bismuth oxyselenide (space group #139), ε_[001] = +0.75%, uniaxial by PBEsol -> computed minimum direct energy gap 1.269 eV
ScCu2InO4 (space group #12) by r2SCAN0 -> computed minimum direct energy gap 3.701 eV
In2GaN3 (space group #156) by PBE0@PBE -> computed minimum direct energy gap 1.732 eV
ordered Ge0.5Si0.5O2 (space group #20), ε_[001] = +2%, uniaxial by PBE+D3 -> computed minimum direct energy gap 4.443 eV
sodium yttrium bromide (space group #225) by MS2 -> computed minimum direct energy gap 3.652 eV
half-Heusler TiCoAs, +4.5% [001]/[110] shear strain by GW (G₀W₀@PBE) -> computed minimum direct energy gap 2.349 eV
Sc3YAl2N6 (space group #25) by mBJ -> computed minimum direct energy gap 1.433 eV
cubic diamond (carbon), (111) in-plane biaxial strain of +1.5%, no out-of-plane cell relaxation by HSE06 -> computed minimum direct energy gap 6.732 eV; vs lab value: unstrained C (diamond, Fd-3m): smallest direct gap = 7.4 eV (single crystal, 300 K, type IIa, optical)
M'-YTaO4 (space group P2/c) by PBE0@PBE -> computed minimum direct energy gap 7.090 eV; vs lab value: YTaO4 (C2/c): band gap = 5.0 eV (transmittance)
monoclinic indium(II) selenide by HSE06@PBE -> computed minimum direct energy gap 1.661 eV; vs lab value: InSe (rhombohedral, R3m): smallest direct gap = 1.35 eV
SnSi7C8 (space group Cm), +1% biaxial strain in the (001) plane by PBEsol -> computed minimum direct energy gap 1.308 eV
In2GaAl3P6 (space group #8) by r2SCAN+rVV10 -> computed minimum direct energy gap 1.869 eV
Ba2ZrTiO6 (space group P4mm), -3% biaxial strain in the (110) plane by rev-vdW-DF2 -> computed minimum direct energy gap 2.567 eV
HfSnSiGeO8 (space group I-4m2) by PBE -> computed minimum direct energy gap 2.596 eV
Ti2Pt2GeSi (space group P-4m2) by B3LYP -> computed minimum direct energy gap 2.079 eV
disodium peroxide (space group #189), (11-20)-plane biaxial strain: -2.4% by mBJ -> computed minimum direct energy gap 5.492 eV
ordered Al1.5Ga0.5O3 (space group #146) by PBE0@PBE -> computed minimum direct energy gap 7.423 eV; vs lab value: Al1.5Ga0.5O3 (alloy, R-3c): band gap = 7.88 eV (film, XPS energy-loss onset)
Al3NAs2 (space group I-4m2) by PBEsol -> computed minimum direct energy gap 0.225 eV
Ba4ZrTiSn2O12 (space group #139) by r2SCANh -> computed minimum direct energy gap 3.683 eV
ordered BeTe0.25Se0.75 (space group #215) by HSE06@PBE -> computed minimum direct energy gap 2.824 eV
Na2FeO3 (space group #36) by PBE0 (remark: doubtful: the step to a band edge, which was taken from another method's bands, may not hold here) -> computed minimum direct energy gap 2.991 eV
YIn2N3 (space group C2/c), -4.5% biaxial strain in the (001) plane by r2SCAN -> computed minimum direct energy gap 1.730 eV
MgCdSTe (space group #160), (11-20)-plane biaxial strain: -0.5% by PBE -> computed minimum direct energy gap 0.762 eV
zinc-blende magnesium monoxide, constrained to the ZnO lattice by PBE -> computed minimum direct energy gap 3.672 eV; vs lab value: unstrained MgO (cubic, Fm-3m): band gap = 7.5 eV
antifluorite Rb2Se (space group Fm-3m) by LDA -> computed minimum direct energy gap 2.171 eV
ScSbSeTe2 (space group #11), (001)-plane biaxial strain: -3% by HSE06 -> computed minimum direct energy gap 1.499 eV
ordered GaTe0.5Se0.5 (space group #187), at 2 GPa by LDA -> computed minimum direct energy gap 0.158 eV; vs lab value: GaTe0.5Se0.5 (alloy, monoclinic, C2/m): band gap = 1.8 eV (nanostructure, photoluminescence)
In6Al2P7As (space group #156), constrained to the Ga6Al2P7As lattice by HSE06 -> computed minimum direct energy gap 2.408 eV
chromic oxide (space group #167) by PBEsol -> computed minimum direct energy gap 1.448 eV; vs lab value: Cr2O3 (corundum, R-3c): smallest direct gap = 3.2 eV (film, 300 K, UV-Vis-IR absorption)
Pb2ZrHfO6 (space group #160) by GLLB-SC -> computed minimum direct energy gap 5.302 eV
SrZn2N2 (space group #164) by HSE06 -> computed minimum direct energy gap 1.634 eV; vs lab value: band gap = 1.6 eV (powder)
InGaAl2P4 (space group #8) by LDA -> computed minimum direct energy gap 1.606 eV